Calculated properties

According to MN15-L, Hf3SnSe5Te3 (P3m1) has a DOS within ~0.4 eV of E_F of 0.200 states/eV per atom.

According to BEEF-vdW, GaGe3C3N (Pm) has a V/N of 12.2 A^3/atom.

At the DFT-PBEsol level, silica (SiO2) (C222_1, orthorhombic) ([100], [010] shear strain component = +1.2%) (remark: without LO-TO splitting) shows a highest optical phonon frequency at Γ of 1233 cm^-1. In the lab, unstrained SiO2 (P42/mnm) shows a highest zone-centre phonon of 966.2 cm⁻¹ (Raman).

According to SevenNet-0 (machine-learned potential), KLaTl2I6 (R3) has an arithmetic mean of the Voigt and Reuss shear moduli of 1.49 GPa, a Hill Young's modulus E_H of 4.22 GPa, a c11 of 12.85 GPa, a c12 of 10.54 GPa, a c13 of 7.47 GPa and a c33 of 8.57 GPa.

At the DFT-PBEsol level, WV2S2Se4 (Cm, monoclinic) shows a theoretical electronic band gap of 0.00 eV.

At the vdW-DF-cx level, Ag3B (P6_322, hexagonal) (same cell size and shape as Pd3B) shows a DOS within ~0.2 eV of E_F of 0.187 states/eV per atom.

At the RS-DDH+SOC level, Sr2HfTe4 (Pbam, orthorhombic) shows a theoretical electronic band gap of 0.93 eV.

At the SevenNet-l3i5 (machine-learned potential) level, La2Cu3Si (Pmm2, orthorhombic) (remark: without LO-TO splitting) shows a highest optical phonon frequency at Γ of 261 cm^-1.

According to DFT-HSE06, Fr2GeCl4 (I4/mmm) has a theoretical minimum vertical band gap of 2.281 eV.

At the r2SCAN+D4 level, CdI2-type silicon disulfide shows an E − E(I-42d) of 102.0 meV/atom.

According to DFT-HSE06, ordered Zn1.5Cd0.5AlPN4 (P1, triclinic) has a theoretical electronic band gap of 3.59 eV.

At the r2SCAN+D3(BJ) level, Al2TeS4 (C2/m, monoclinic) (remark: without LO-TO splitting) shows a highest optical phonon frequency at Γ of 542 cm^-1.

At the DFT-r2SCAN level, In4Ni4BiSb3 (P-43m, cubic) shows a density of 8.578 g/cm³, a mean nearest-neighbour distance of 2.689 Å, a unit-cell edge length a of 6.262 Å, a mean separation ⟨d⟩ between antimony and its 4 closest neighbors of 2.689 Å and a mean separation ⟨d⟩ between bismuth and its 4 closest neighbors of 2.781 Å.

At the AM05 level, Mo2Sn3Sb (Fmm2, orthorhombic) shows a theoretical electronic band gap of 0.00 eV.

At the r2SCAN+SOC level, ZrNb4 (C2/m, monoclinic) (same cell size and shape as TiNb4) shows a DOS within ~0.2 eV of E_F of 1.435 states/eV per atom.

According to r2SCAN0, ordered Ga0.4Al0.6P (R3m, rhombohedral) has a theoretical electronic band gap of 3.06 eV.

According to optB88-vdW, Ti3TaNb2Mo3Al3 (Cmm2) has a DOS within ~0.4 eV of E_F of 0.567 states/eV per atom.

According to EV93, ZnV2O6 (Amm2) has an orientationally averaged electronic relative permittivity ε_r,∞ of 3.942 and a long-wavelength index of refraction (isotropic average) of 1.985.

At the DFT-r2SCAN level, Ta5Fe (P4/mmm, tetragonal) (+2.4% (100) biaxial strain, out-of-plane dimension fixed) shows a net magnetic moment μ of 0.10 μ_B/atom.

According to GAM, stannite copper cadmium germanium selenide ((001) plane strained biaxially by -3.6%) has a strain energy of 13.79 meV/atom and a mean biaxial stress (tension positive) of -2.404 GPa.

According to DFT-PBEsol, CsO2Cl (Cmcm, orthorhombic) has a static k value of 6.9.

According to LDA+U, osmium tetraphosphide (OsP4) (C222_1, orthorhombic) (same cell size and shape as FeP4) has a theoretical minimum vertical band gap of 1.130 eV. In the lab, unstrained OsP4 (h, triclinic, P-1) shows a band gap of 0.6 eV (powder, 450 to 500 K, thermal gap, twice the resistivity activation energy, resistivity vs temperature).

According to SevenNet-0 (machine-learned potential), BaHfAs2 (R-3m, rhombohedral) has a minimum optical phonon frequency ω_min at the Γ point (imaginary modes negative) of 61.09 cm^-1.

According to GFN1-xTB (tight binding), SiGe4C (P3m1, trigonal) (+1.5% [1-100] uniaxial strain) has a DOS within ~0.2 eV of E_F of 0.124 states/eV per atom, a strain energy of -0.252 meV/atom and a uniaxial stress (tension positive) of -0.304 GPa.